Computed values

Within DFT (r2SCAN), an Ag16PdTa15O48(10-11) slab [#148] is found to have a surface energy of 1.13 J m⁻². γ''-NbNi3 was studied in DFT (r2SCAN), where its bulk modulus B0 equals 230 GPa. Within DFT (r2SCAN), ZnIn2SnP4 [I-42m] is found to have a shallow-donor binding energy in the hydrogenic effective-mass approximation of 7.5 meV, a donor Bohr radius of 75.0 Å and an ε_static (point-charge screening) of 12.8. Within DFT (r2SCAN), Rh4GaSi3 [#146] is found to have a formation energy from the elements of -0.77 eV atom⁻¹. Within DFT (r2SCAN), Sc4Bi3Se [R-3m] is found to have a net spin moment of 0.00 μB per atom. Within DFT-PBEsol, YW15Rh48 [#42] is found to have a bulk modulus B0 of 310 GPa. When PbZrO3 (Pbam) is measured, the volume is 14.27 Å³/atom (100 K, diffraction). lead zirconate [#87] was studied in hybrid DFT (HSE06), where its V/N equals 17.6 Å³/atom. Within r2SCAN+rVV10, LiMg8Ge4 [Pm-3m] (remark: with most of the surface rearranged) is found to have a crystal elongation from the Wulff construction of 1, a Wulff shape flatness of 1, a Wulff area fraction of the main facet family of 64 %, a mean specific surface energy of the Wulff polyhedron of 0.771 J m⁻², a formation energy of a 5 nm nanoparticle of -0.159 eV atom⁻¹ and a sphericity of the equilibrium crystal shape of 0.96. cubic Laves phase SrIr2 was studied in DFT (r2SCAN), where its crystal elongation from the Wulff construction equals 1, its Wulff shape flatness equals 1, its Wulff area fraction of the main facet family equals 45 %, its mean specific surface energy of the Wulff polyhedron equals 1.357 J m⁻², its formation energy of a 5 nm nanoparticle equals -0.126 eV atom⁻¹ and its sphericity of the equilibrium crystal shape equals 0.96. Ba2UO3N [#71] was studied in hybrid DFT (HSE06), where its calculated smallest valence-to-conduction band separation at the same k-point equals 3.18 eV. Within the study of adsorption in HSE06+D4 (starting from r2SCAN's structures), an YHf2B6(11-21) slab [#191] is found to have a H adsorption energy (HSE06+D4) of -1.19 eV. CaNi3P2 [#12] was studied in DFT (r2SCAN), where its density equals 5.75 g/cc, its energy above the convex hull of competing phases equals 10 meV per atom, its cohesive energy equals 4.63 eV atom⁻¹ and its electronic DOS g(EF) equals 0.54 per eV per atom.